DFT results

According to DFT-PBEsol, Ir3Y2Si (#194) has a density of 12.75 g/cm³ and a N(E_F) of 0.57 per eV per atom.

At the DFT (r2SCAN) level, Pb3ZnSnGe4O14 (C2) shows a volume of 14.1 Å³/atom.

According to r²SCAN+rVV10, Bi2ThLi2 (#164) has a formation energy of -0.71 eV per atom.

At the DFT (r2SCAN) level, Heusler SnCuRh2 (#225) shows a formation energy of -0.37 eV per atom.

At the DFT (r2SCAN) level, Pd2Pr2Ca (#12) shows a density of 6.53 g/cm³, a ΔE vs. competing phases of 36 meV atom⁻¹ and a N(E_F) of 0.58 per eV per atom.

According to VASP (PBEsol with hybrid band edges), CuI:Li (N_Li = 10^20.7 cm⁻³, T_growth = 300 °C, anion share = 1) has a log10 hole carrier concentration (cm-3) of 19.37, a base-10 logarithm of the compensating charge per cubic centimeter of 17.45, a log₁₀ of the solute saturation concentration in cm⁻³ of 21.36 and a chemical-potential supersaturation of -0.0755 eV.

At the hybrid DFT (HSE06) level, Cd2Sb2O7 (Imma) shows a theoretical E_g of 2.60 eV.

At the VASP (PBEsol with hybrid band edges) level, SnS:Na (N_Na = 10^20.11 cm⁻³, T_growth = 600 °C, anion share = 0.3) shows a log10 hole carrier concentration (cm-3) of 20.10, an acceptor binding energy of 0.00140 eV, a base-10 logarithm of the compensating charge per cubic centimeter of 18.09, a log₁₀ of the solute saturation concentration in cm⁻³ of 20.18 and a chemical-potential supersaturation of -0.0295 eV.

At the r²SCAN+rVV10 with independent particles and HSE06's gap, where absorption reaches 1 per μm level, TaS2Cl2 (#12) (gap: HSE06, wavelength: 589, thickness: 500) (remark: 0.40 eV above the gap) shows an optical absorption edge taken at α = 1 μm⁻¹ of 2.65 eV.

According to PBE bands matched to HSE06, with golden-rule ionisation and PBE phonon scattering in an energy-diffusion equation, a 0.7 µm layer of doped (1 × 10¹⁵/cm³) AlAs has a field required for a hole-initiated impact ionization coefficient of 10⁴/cm of 0.537 MV/cm.

According to r²SCAN+rVV10, Pt3Th7 (#186) has a volume of 27.9 Å³/atom.

At the DFT (r2SCAN) level, ordered Ge0.6Si0.4Te (#8) shows a net magnetization of 0.00 μ_B/atom.

At the DFT (r2SCAN) level, the (10-12) surface plane of NiYP (#194) shows a r2SCAN-calculated energy of nondissociative adsorption of CH4 of -0.18 eV and a r2SCAN dissociative adsorption energy of CH4 (adjacent fragments) of -0.32 eV.

In experiments on Mg(ClO4)2·4H2O (C2/m), the volume is 10.97 Å³/atom (348 K, diffraction). According to r²SCAN+rVV10, Mg(ClO4)2·4H2O (#12) has a volume of 10.3 Å³/atom.

According to rev-vdW-DF2, 1T-TaS2 (P-3m1) has a net magnetization of 0.00 μ_B/atom.

At the DFT (r2SCAN) level, marcasite-type FeP2 (#58) shows a volume of 12.6 Å³/atom.